Crystal; Symmetry; Case; Functional; Remark; Volume [Å³ per atom]; experiment
Hf3NbN4; #47; -; PET-OMat-S (machine-learned potential); -; 12; -
In4Ga2AlP7; #160; [1-100] axis strained uniaxially by -0.5%; GGA-PBEsol; -; 23; -
MgPt2Al; #123; -; SevenNet-l3i5 (machine-learned potential); -; 15; -
Cd2WMoN4; #187; -; MS-B86bl; -; 12; -
Mo3S3Se2Te; #156; -; rev-vdW-DF2; -; 20; -
Tl2CdPbS4; #121; -; r²SCAN; -; 27; -
CdHgSSe; #46; (001) biaxial strain, ε = +3%; GGA-PBEsol; -; 27; -
Ta2Au; Fmmm; -; MACE-MPA-0 (machine-learned potential); -; 18; -
InAlO3; R3c; -2% biaxial strain in the (10-10) plane; MACE-MPA-0+D3(BJ) (machine-learned potential); -; 10; -
K2BaIrO4; #119; -; GGA-PBEsol; -; 17; -
RbAsI4O12; #5; -; MACE-MPA-0 (machine-learned potential); -; 20; -
Au2GeSe3; #36; -; PET-MAD-S 1.6 (machine-learned potential); doubtful: it relaxed to a cell whose proportions differ from the given one's by over 8%; 27; -
Sr2TeSe2; #139; pressurized to 3 GPa; r²SCAN; -; 29; -
RhSn2; #140; -; MACE-MPA-0 (machine-learned potential); -; 20; volume = 19.37 Å³/atom (diffraction)
Cu3TeF8; #21; -; LDA; -; 14; -
Al2Te3; #109; -; PET-OMat-S (machine-learned potential); -; 37; -
ZrTa2Zn3; #123; -; GGA-PBEsol; -; 16; -
Ba2Al3GaO8; #143; -; MACE-MPA-0+D3(BJ) (machine-learned potential); -; 15; -
Mg2PbHg4Te7; #160; -; HSE; -; 36; -
1T-PdSe2; P-3m1; -1% uniaxial strain along [1-100]; HSE; -; 20; unstrained PdSe2 (Pbca): volume = 21.20 Å³/atom (diffraction)
SrP; P63/mmc; started as NiAs type; PET-OMAD-S (machine-learned potential); -; 28; SrP (P-62m): volume = 28.14 Å³/atom (diffraction)
Cd4SSe2Te; #121; -; LDA; -; 28; -
LaN2; Fm-3m; -; AM05; -; 16; -
Li4H16As3PC4O12; #1; -; rVV10; doubtful: the cell isn't fully relaxed; 10; -
Hf8Ir4As3P; Cm; -; r²SCAN; -; 18; -
Br; #69; -; rev-vdW-DF2; doubtful: it relaxed to a cell whose proportions differ from the given one's by over 8%; 33; Br (Cmce): volume = 32.99 Å³/atom (170 K, diffraction)
RbCuAlF6; P312; -; SevenNet-l3i5 (machine-learned potential); -; 16; -
CsKGe2H6; #6; -; PET-OMat-S (machine-learned potential); -; 20; -
Ga5PAs4; #44; (001) biaxial strain, ε = -1.5%; LDA; -; 22; -
CrMo2Mn6Si3; #12; -; GGA-PBEsol; -; 11; -
MnFe4Pd2Ni; #123; [100] axis strained uniaxially by +1.2%; r²SCAN; -; 13; -
SrCaIrRh3; R3m; +3% biaxial strain in the (11-20) plane; r²SCAN; -; 19; -